Simulation summary

* PbZrO4 in I41/a: AMSET without the carriers' screening of phonons (r2SCAN's bands fitted to HSE06's, with spin-orbit coupling) mobility of electrons at 900 K by AMSET 6 cm²/(V s), peak power factor with electrons at 900 K by AMSET 2.3 μW/(cm K²), Seebeck coefficient with 10¹⁹ electrons per cm³ at 900 K by AMSET -334 μV/K, peak figure of merit with electrons at 900 K for an assumed lattice 0.18, mobility of electrons at 900 K by AMSET along the second-best axis 7 cm²/(V s), rate at which polar phonons scatter electrons in the pure crystal at 900 K 544.1 per ps
* Ba3Pd4Tl7 in C2/m: r2SCAN, intrinsic part, bands filled at 300 K spin Hall conductivity in r2SCAN with the spin along its own flow 159 ħ/e S/cm, spin Hall conductivity in r2SCAN 399 ħ/e S/cm
* YNiGa4 in Cmcm: r²SCAN density 7.02 g/cm³, energy above competing phases 8 meV/atom, cohesive energy 3.92 eV/atom, states at Fermi level 0.30 per eV per atom
* ZrBi2 in Pnnm: r2SCAN+rVV10 volume 26.9 Å³/atom
* LHO pyrochlore: r2SCAN, of the electrons alone, at long wavelengths birefringence 0.000, refractive index 2.074
* Ta3Al in Pm-3n: r²SCAN shear modulus 38 GPa, Young's modulus 107 GPa
* ditantalum pentoxide (Ta2O5) in C2: r2SCANh (remark: without LO-TO splitting) highest zone-center phonon 792 cm-1
* Mg3FeO4 in Pm-3m: HSE06, on the structure from r2SCAN+U electronic permittivity 3.46
* niobium digermanide (NbGe2) in P6222: r²SCAN density 8.15 g/cm³, energy above competing phases -33 meV/atom, cohesive energy 5.06 eV/atom, states at Fermi level 0.47 per eV per atom [lab value: density 8.2 g/cm³ (CrSi2 type, x-ray density)]
* La3Dy in I4/mmm: r²SCAN (remark: 4f moments left out) magnetic moment 0.00 μB/atom
* K2NiF4-type CaNdAlO4(101) slab in I4mm: r²SCAN surface energy 1.58 J/m2
* Ti3Sn(221) slab in Pm-3m: r2SCAN+rVV10 work function 4.01 eV
* ScCrO3 in Pnma, temperature: 300: Boltzmann equation in the hybrid HSE06 (remark: without scattering by spins) mean lattice thermal conductivity at 300 K by the Boltzmann equation in HSE06 5.69 W/(m K), lattice thermal conductivity in its worst direction at 300 K by the Boltzmann equation in HSE06 5.10 W/(m K), ratio of the best direction's lattice thermal conductivity to the worst's at 300 K by the Boltzmann equation in HSE06 1.29
* Ba2InNbO6 in Fm-3m: G0W0 from r2SCAN (with r2SCAN's spin-orbit coupling added) calculated least direct gap by G0W0 with spin-orbit coupling 5.62 eV, calculated excess of the least direct gap over the band gap by G0W0 with spin-orbit coupling 0.06 eV
* Si2Se in Cmcm: r2SCAN+rVV10 (remark: without scattering by electrons) lattice thermal conductivity along a at 300 K by the Boltzmann equation in r2SCAN 26.85 W/(m K), lattice thermal conductivity along b at 300 K by the Boltzmann equation in r2SCAN 2.06 W/(m K), lattice thermal conductivity along c at 300 K by the Boltzmann equation in r2SCAN 31.99 W/(m K), mean lattice thermal conductivity with one isotope of each element at 300 K by the Boltzmann equation in r2SCAN 22.00 W/(m K), lattice thermal conductivity in its best direction at 300 K by the Boltzmann equation in r2SCAN 31.99 W/(m K)
* Y6TeO12 in R-3: r2SCAN+rVV10 volume 13.5 Å³/atom
* MgCd2S3 in Cmc21: G0W0 with spin-orbit coupling calculated band gap 3.38 eV
* CrTiVTe4 in Cm: r²SCAN largest atomic moment 3.55 μB, magnetisation 0.47 T, size of the spin polarisation at Fermi level 100 %, lead of parallel spins over the best other order 22 meV per magnetic atom
* Li2Cu7Ga3 in I4/mmm: r²SCAN phonon-limited resistivity at 300 K along the best direction in r2SCAN 6.42 μΩ cm, ratio of the highest to the lowest resistivity by direction in r2SCAN 1.35, phonon-limited resistivity at 77 K by Ziman's formula in r2SCAN 1.30 μΩ cm, rise of the phonon-limited resistivity with temperature at 300 K in r2SCAN 0.356 % per K, Drude lifetime of the electrons at 300 K in r2SCAN 10.9 fs, plasma energy in r2SCAN 7.98 eV
* tetragonal spinel Cu2GeO4: r2SCAN+U magnetic moment 0.00 μB/atom
* gray elemental selenium: r²SCAN volume 29.3 Å³/atom [lab value: volume 26.10 Å³/atom (diffraction)]
* CuAl5Te8 in P-42m: r2SCAN+rVV10 volume 30.2 Å³/atom
* Ca4In3Ge4(001) slab in C2/m: r2SCAN+rVV10 work function 2.88 eV
* B2 LaZn: r²SCAN magnetic moment 0.00 μB/atom